Formula & Space group & Method & Remark & Result & measured \\
\hline
W2V2Ge3Si5 & Pm & SevenNet-0 (machine-learned potential) & without LO-TO splitting & highest zone-center phonon frequency 317 cm-1 & - \\
Cu3Au-type MnPd$_{3}$ & - & DFT (PBE) & - & volume 15 Å³/atom & MnPd3 (I4/mmm): volume 14.83 Å³/atom (diffraction) \\